{"formula": "CdMg", "sg": "P4/mmm, no. 123", "xc": "CHGNet 0.3.0 (machine-learned potential)", "volume per atom [Å³/atom]": 21.6, "measured": "CdMg (Pmma): volume = 21.31 Å³/atom (diffraction)"}
{"formula": "Ti3CuRh2", "sg": "Cmmm, no. 65", "xc": "HSE06 hybrid DFT", "volume per atom [Å³/atom]": 14.5}
{"formula": "Ni6ZrSi4", "sg": "P-6m2, no. 187", "xc": "AM05", "volume per atom [Å³/atom]": 11.9}
{"formula": "Fr2KYI6", "sg": "Fm-3m", "xc": "PET-MAD-S 1.6 (machine-learned potential)", "volume per atom [Å³/atom]": 51.8}
{"formula": "RhPdCaGe2", "sg": "I-4m2, no. 119", "xc": "PET-OMat-S (machine-learned potential)", "volume per atom [Å³/atom]": 18.7}
{"formula": "TiTaGe2Si2", "sg": "Amm2, no. 38", "xc": "r2SCAN meta-GGA", "volume per atom [Å³/atom]": 15.2}
{"formula": "GeS2", "sg": "P21/c, no. 14", "xc": "HSE06+D3(BJ)", "volume per atom [Å³/atom]": 23.2, "measured": "GeS2 (I-42d): volume = 22.88 Å³/atom (diffraction)"}
{"formula": "Ca2SeH2", "sg": "I4/mmm, no. 139", "xc": "DFT-LDA", "volume per atom [Å³/atom]": 15.7}
{"formula": "La2SbTe", "sg": "R-3m, no. 166", "xc": "r2SCAN meta-GGA", "volume per atom [Å³/atom]": 34.8}
{"formula": "Zr3N4", "sg": "C2/m, no. 12", "xc": "DFT (PBEsol)", "remark": "doubtful: two programs disagree under PBEsol", "volume per atom [Å³/atom]": 13.3, "measured": "Zr3N4 (I-43d): volume = 10.94 Å³/atom (diffraction)"}
{"formula": "InSiS3", "sg": "C2/m", "xc": "rVV10", "volume per atom [Å³/atom]": 22.9}
{"formula": "PtTiBa2O6", "sg": "Fm-3m, no. 225", "xc": "r2SCAN meta-GGA", "volume per atom [Å³/atom]": 12.9}
{"formula": "Al2InP2As", "sg": "P3m1, no. 156", "xc": "r2SCAN meta-GGA", "volume per atom [Å³/atom]": 22.9}
{"formula": "ZnMgLi2As2", "sg": "P-4m2, no. 115", "xc": "DFT-LDA", "volume per atom [Å³/atom]": 17.6}
{"formula": "Na2TeI6", "sg": "P-31m, no. 162", "xc": "HSE06+D3", "volume per atom [Å³/atom]": 41.3}
{"formula": "Sr4Ti3O10", "sg": "I4/mmm", "case": "+0.8% biaxial strain in the (110) plane", "xc": "rigid-ion Morse (force field)", "volume per atom [Å³/atom]": 13.0}
{"formula": "CaCsSCl", "sg": "R3m", "xc": "r2SCAN+rVV10+SOC", "volume per atom [Å³/atom]": 30.3}
{"formula": "Sr2YBiO6", "sg": "C2/m", "xc": "DFT (PBEsol)", "volume per atom [Å³/atom]": 14.8}
{"formula": "B20 CoGe", "xc": "MACE-MPA-0 (machine-learned potential)", "volume per atom [Å³/atom]": 12.4}
{"formula": "ZnMgAg2As2", "sg": "P-4m2, no. 115", "xc": "PET-OMat-S (machine-learned potential)", "volume per atom [Å³/atom]": 20.7}
{"formula": "Ta5Hg", "sg": "P4/mmm", "xc": "MACE-MPA-0 (machine-learned potential)", "volume per atom [Å³/atom]": 18.6}
{"formula": "RuW2NbC4", "sg": "Cmm2, no. 35", "xc": "HSE06 hybrid DFT", "volume per atom [Å³/atom]": 10.3}
{"formula": "TaZr3Si4", "sg": "Pm, no. 6", "xc": "r2SCAN+SOC", "volume per atom [Å³/atom]": 16.9}
{"formula": "SnPb3Se4", "sg": "P4/mmm, no. 123", "xc": "MS-B86bl", "volume per atom [Å³/atom]": 29.1}
{"formula": "LaRhAl4Si2", "sg": "P4/mmm", "xc": "HSE06 hybrid DFT", "volume per atom [Å³/atom]": 18.0}
{"formula": "GaHg3Sr", "sg": "I4mm, no. 107", "case": "-0.75% axial strain in the [100] direction", "xc": "r2SCAN meta-GGA", "volume per atom [Å³/atom]": 25.3}
{"formula": "La2InCd", "sg": "P4/mmm", "xc": "SCAN+rVV10", "volume per atom [Å³/atom]": 30.2}
{"formula": "Ga3InAsSb3", "sg": "Cm, no. 8", "case": "1.5 GPa", "xc": "DFT (PBEsol)", "volume per atom [Å³/atom]": 22.2}
{"formula": "Sn2Pb3CdS6", "sg": "Pm, no. 6", "case": "6 GPa", "xc": "r2SCAN meta-GGA", "volume per atom [Å³/atom]": 22.9}
{"formula": "Hf3SnO8", "sg": "P-43m", "xc": "r2SCAN meta-GGA", "volume per atom [Å³/atom]": 10.9}
{"formula": "NbAlO4", "sg": "P2/c, no. 13", "case": "+1% (100) biaxial strain", "xc": "PET-MAD-S 1.6+D3(BJ) (machine-learned potential)", "volume per atom [Å³/atom]": 10.1}
{"formula": "La2Ge2Se", "sg": "R-3m, no. 166", "xc": "r2SCAN meta-GGA", "volume per atom [Å³/atom]": 26.1}